Calculated properties

Formula	Space group	System	Theory	Remark	Result	experimental value
ZrSi (zirconium monosilicide)	Cmcm	-	PET-OMat-S (machine-learned potential)	-	formation energy -0.5 eV per atom	ZrSi (phase not stated): formation enthalpy = -154.81 kJ/mol (298 K)
GaPt2Sb	Pmn21	-	DFT (PBE)	-	cell volume per atom 19 A^3/atom	-
B2 FeCo	-	-	r2SCAN meta-GGA	doubtful: it includes the strain energy of another functional's geometry	relative total energy (Cmmm phase taken as zero) -96.11 meV atom⁻¹	-
Al4CuRu	P4/mmm	-	PW91	doubtful: it includes the strain energy of another functional's geometry	formation energy -0.3 eV per atom	-
HfZr2TiSi4	Pm	-2% biaxial strain in the (001) plane	r2SCAN meta-GGA	doubtful: the average over energy may be far from the value at the Fermi level itself, and can even change the other way	density of states within about 0.4 eV of the Fermi energy 0.299 states/eV per atom	-
SnSi4C5	P3m1	-2% uniaxial strain along [0001]	GFN1-xTB (tight binding)	-	ΔE vs. the undeformed cell 5.880 meV atom⁻¹; uniaxial stress σ (positive in tension) -8.132 GPa	-
LiICl2	R-3m	-	DFT-LDA	-	density ρ 2.956 g cm⁻³; mean nearest-neighbour distance 2.312 Å; cell length a 6.469 Å; c 9.518 Å; mean Li-site bond distance (CN = 8) 3.448 Å	-
ω-Ta	P6/mmm	-	DFT (PBEsol)	-	cell volume per atom 18 A^3/atom	Ta (P-421m): volume = 18.44 Å³/atom (295 K, diffraction)
W2MoN3	I4/mmm	-	MACE-MPA-0 (machine-learned potential)	-	B_0 398 GPa	-
β-FeB	Pnma	+1.2% biaxial strain in the (001) plane	SevenNet-l3i5 (machine-learned potential)	-	ΔE vs. the undeformed cell 2.479 meV atom⁻¹; mean biaxial stress (tension positive) 4.135 GPa	-
Mg4SeTe3	P3m1	-1% biaxial strain in the (0001) plane	DFT-LDA	-	ΔE vs. the undeformed cell 1.282 meV atom⁻¹; mean biaxial stress (tension positive) -0.655 GPa	-
Rb2Mg2SbBi	P4mm	-1% [001] uniaxial strain	DFT (PBE)	-	cell volume per atom 36 A^3/atom	-
Sn2Pb2SeSTe2	Pm	+1% (001) biaxial strain, out-of-plane dimension fixed	DFT (PBE)	-	calculated lowest direct bandgap 0.337 eV	-
Cu3Ni2	C2/m	+1.2% isotropic strain within the (001) plane	PET-OMat-S (machine-learned potential)	-	cell volume per atom 11 A^3/atom	-
VKRb2F6	Fm-3m	-	RPBE	-	magnetic moment 0.2 μB/atom	-
AlBN2	P3m1	-1.2% [0001] uniaxial strain	DFT (PBE)	-	lowest zone-center optical phonon frequency (negative if imaginary) 307.3 cm⁻¹	-
SnSiO4	P2	-	SevenNet-l3i5+D3(BJ) (machine-learned potential)	without LO-TO splitting	ω_max(Γ) 1028 cm⁻¹	-
HfGeSi4N8	Pm	+2.25% [010] uniaxial strain	GFN1-xTB (tight binding)	-	ΔE vs. the undeformed cell 5.022 meV atom⁻¹; uniaxial stress σ (positive in tension) 5.729 GPa	-
Sn4SeTe3	P4/mmm	-	r2SCAN meta-GGA	-	cell volume per atom 31 A^3/atom	-
1T-platinum diselenide	-	-	PBE+D3(BJ)	-	elastic constant C13 42.91 GPa; elastic constant C33 62.34 GPa; elastic constant C44 45.83 GPa; isotropic Poisson ratio (VRH) 0.241	PtSe2 (layered, P-3m1): C33 = 31.8 GPa (film, low-frequency Raman and coherent phonon spectroscopy)
Ga4B2N3As3	Cm	in the unit cell of Ga4B2N3Sb3	MS2	-	density of states within about 0.4 eV of the Fermi energy 0.235 states/eV per atom	-
FeAs	Fm-3m	-	WC	not the ground state	density of states within about 0.2 eV of the Fermi energy 1.474 states/eV per atom; average electron speed at the Fermi level 3.095 10⁵ m/s; electron spin polarization in an energy window around E_F -64.42 %; maximum site-projected spin moment 2.275 Bohr magnetons	FeAs (MnP type, Pnma): ordered moment = 0.5 μB (for Fe, double-helical spin order)
Ga3As2Sb	P3m1	-	DFT (PBE)	-	formation energy -0.3 eV per atom	-
Ti2GeO	Cmmm	-	DFT (PBE)	-	formation energy -1.2 eV per atom	-
rutile vanadium dioxide	-	-3.6% [001] uniaxial strain	DFT (PBE)	-	cell length a 4.635 Å; c 2.740 Å; density ρ 4.679 g cm⁻³; mean nearest-neighbour distance 1.907 Å; minimum first-shell distance around O 1.907 Å; longest O–neighbour distance in the first coordination sphere 1.952 Å	unstrained VO2 (C4 (rutile type), P42/mnm): density = 4.65 g/cm³; unstrained VO2 (VO2 (R), rutile, P42/mnm): a = 4.53, c = 2.869 Å (polycrystal)
AlGa2GdO6	Cm	P = 3 GPa	DFT (PBE)	-	cell volume per atom 12 A^3/atom	-
CdSb-type zinc monoantimonide	-	P = 6 GPa	DFT (PBEsol)	-	longest Sb–neighbour distance in the first coordination sphere 2.790 Å; relative volume change -8.353 %	-
Ga	I-43d	-1% biaxial strain in the (111) plane	LAK	-	density of states within about 0.2 eV of the Fermi energy 0.361 states/eV per atom	-
ZrMoTe4	P-6m2	-	rev-vdW-DF2	-	formation energy -0.5 eV per atom	-
Cd2STe	P3m1	-	DFT (PBEsol)	-	formation energy -0.5 eV per atom	-
Mg3Cd3Zn2O8	Pmm2	+3% biaxial strain in the (001) plane	r2SCAN meta-GGA	-	ΔE vs. the undeformed cell 15.85 meV atom⁻¹; mean biaxial stress (tension positive) 7.754 GPa	-
beta-tin Si	I41/amd	-	DFT (PBEsol)	-	cell volume per atom 15 A^3/atom	Si (Fd-3m): volume = 20.02 Å³/atom (diffraction)